First-principles data

When unstrained Cu (Fm-3m) is measured, the volume is 11.83 Å³/atom (diffraction). At the r²SCAN level, fcc Cu (uniaxial [111] strain of +3%) shows a volume of 11.6 Å³ per atom. As measured, unstrained Si (Fd-3m) has a volume of 20.02 Å³/atom (diffraction). At the GFN1-xTB (tight binding) level, hexagonal diamond Si ((10-10) plane strained biaxially by -1.5%) shows a volume of 21.6 Å³ per atom. According to optB86b-vdW, C15 CaIr<sub>2</sub> (at the lattice parameters of YIr<sub>2</sub>) has a density of states within about 0.2 eV of the Fermi level of 0.979 states/eV per atom. At the GFN1-xTB (tight binding) level, tetragonal PtS (P4<sub>2</sub>/mmc) ((001) plane strained biaxially by -1%) (remark: doubtful: it relaxed to a cell whose proportions differ from the given one's by over 8%) shows an energy relative to the unstrained cell of 1.035 meV/atom and a mean in-plane stress, positive in tension of -0.852 GPa. At the mBJ level, T2-MgAl2C2 (P-3m1) shows a mean electron effective mass of 0.41 electron masses. At the PBEsol level, tetragonal ZrTaC<sub>2</sub> (P4/nmm) ((2,2) superlattice) shows a resistivity from phonons at 300 K (in the basal plane) of 19.67 μΩ cm, a resistivity from phonons at 300 K (along c) of 28.95 μΩ cm, an electron-phonon coupling constant λ of 0.500 and an electrons' mean free path at 300 K of 6.807 nm. According to PET-OMAD-S (machine-learned potential), rhombohedral Cd<sub>2</sub>STe (R3m) has a volume of 29.2 Å³ per atom. At the r²SCAN level, alpha-ThSi2-type LaSi2 (I41/amd) shows a density of states within about 0.2 eV of the Fermi level of 0.430 states/eV per atom, a Drude plasma energy (mean over directions) of 4.969 eV, a Drude plasma energy (in the basal plane) of 5.037 eV, a Drude plasma energy (along c) of 4.830 eV, a resistivity times mean free path, ρλ (mean over directions) of 14.31 10⁻¹⁶ Ω m² and a resistivity times mean free path, ρλ (in the basal plane) of 14.14 10⁻¹⁶ Ω m². At the r2SCAN+rVV10 level, YScIn2N4 (I-4m2) (remark: doubtful) shows a hole mass (harmonic mean over directions) of 0.816 m_e. In the lab, TiAl3 (I4/mmm) shows a density of 3.4 g/cm³ and a = 3.83, c = 8.57 Å (D022). According to PBEsol, D022 TiAl<sub>3</sub> has a density of 3.435 g/cm³, a mean distance to the nearest neighbour of 2.699 Å, a lattice constant a of 3.817 Å, a lattice constant c of 8.546 Å and a mean distance from the Al site to its 12 nearest neighbours of 2.810 Å. At the r²SCAN level, trigonal ScGaN<sub>2</sub> (P3m1) shows a volume of 13.0 Å³ per atom. Experimentally, BP (F-43m) has a smallest direct gap of 4.25 eV (film, photo- and electroreflectance). At the PBE level, zinc-blende BP (F-43m) ((001) biaxial strain, ε<sub>∥</sub> = +3%, ε<sub>⊥</sub> = 0) shows a calculated smallest direct gap of 3.044 eV. According to revPBE, cubic CaNi<sub>2</sub> (Fd-3m) (at the lattice parameters of CaPd<sub>2</sub>) has a density of states within about 0.2 eV of the Fermi level of 1.080 states/eV per atom, a spin polarisation near the Fermi level of -32.34 % and a largest spin moment on one atom of 0.279 μB. At the LDA level, cubic perovskite CsCdF3 (Pm-3m) (+1% biaxial strain in the (001) plane) (remark: doubtful) shows a hole mass (harmonic mean over directions) of 0.956 m_e. At the PBEsol level, tetragonal NbAl<sub>2</sub>Ir (P4/mmm) shows a bulk modulus of 192 GPa. Experimentally, Cu3SbSe4 (sphalerite) has a density of 6 g/cm³ (experimental). At the PBEsol level, cubic Cu<sub>3</sub>SbSe<sub>4</sub> (P-43m) shows a density of 6.547 g/cm³, a mean distance to the nearest neighbour of 2.531 Å, a lattice constant a of 5.422 Å and a mean distance from the Sb site to its 4 nearest neighbours of 2.711 Å.